First-principles data

Ba<sub>8</sub>PtTe<sub>5</sub> [R-3m] by r2SCAN+rVV10 → bulk modulus 22 GPa
CuSbTeS [Pnma] by an independent-particle absorption spectrum (r2SCAN, shifted to HSE06's gap) → computed absorption onset offset E<sub>onset</sub> − E<sub>g</sub> 0.08 eV, birefringence at a wavelength of 589 nm 1.314, real part of the complex refractive index at 589 nm 5.29
LiHoSe2 [R-3m] by HSE06 (remark: 4f levels left out) → computed min. direct gap 3.63 eV
Nd2Ti2O7 [P21] by r2SCAN → average volume per atom 12.4 Å3/atom; vs measured: volume 12.25 Å³/atom (diffraction)
rutile TiO2 [P42/mnm] by r2SCAN → shear modulus 121 GPa, Young's modulus of elasticity 309 GPa; vs measured: shear modulus 110 GPa (rutile, 298 K), Young's modulus 290 GPa (rutile)
MgHf<sub>3</sub>S<sub>6</sub> [C2/m] by r2SCAN+rVV10 → spectral width of the transparent region above the lowest plasmon frequency 0.98 eV, bandwidth of hyperbolic dispersion 0.77 eV, CIELAB chroma 24, color coordinate L* 47, a* 1, b* value -24
perovskite strontium germanate by DD-r2SCANH with spin-orbit coupling → computed band gap 3.05 eV; vs measured: band gap 2.8 eV (cubic perovskite)
BaCa2P2 [P-3m1] by HSE06 → computed band gap 2.16 eV